Computed values

At the DFT-PBEsol level, ordered Na1.5Li0.5O (Pn-3m, No. 224) shows a calculated energy band gap of 2.38 eV.
According to PBE0@PBE, SrAlSiH (P3m1, No. 156) has a calculated energy band gap of 1.61 eV. In the lab, it shows an optical gap of 0.63 eV (at an unstated temperature, by optical absorption).
At the PBE+D3(BJ) level, orthorhombic silicon(IV) sulfide (Ibam, No. 72) (+2.4% biaxial strain parallel to (100), zero out-of-plane strain) shows a calculated energy band gap of 2.65 eV.
According to GW (G0W0@LDA), B3 zinc(II) oxide (under biaxial strain of +2.4% in the (001) plane) has a calculated energy band gap of 2.03 eV. As measured, unstrained ZnO (zinc blende, F-43m) has a band gap of 3.27 eV.
At the GW (G0W0@PBE) level, dipotassium telluride (Fm-3m, No. 225) shows a calculated energy band gap of 3.73 eV.
According to DFT-PBE, In2AlN3 (P-3m1, No. 164) (under +4.5% shear between [0001] and [11-20]) has a calculated energy band gap of 1.12 eV.
According to HSE06@PBE, InBPSb (R3m, No. 160) has a calculated energy band gap of 1.01 eV.
According to DFT-HSE06, magnesium ditelluride (Pa-3, No. 205) (fixed RuTe2 cell) (remark: doubtful: the step to a band edge, which was taken from another method's bands, may not hold here) has a calculated energy band gap of 0.70 eV.
At the DFT-PBEsol level, Al2BP3 (P3m1, No. 156) (under biaxial strain of -1.6% in the (0001) plane) shows a calculated energy band gap of 0.59 eV.
According to DFT-PBEsol, KYS2 (R-3m, No. 166) has a calculated energy band gap of 2.17 eV. Experimentally, KYS2 (R-3m) has an optical gap of 4.01 eV (at room temperature, from photoluminescence excitation spectra, on an Eu-doped single crystal).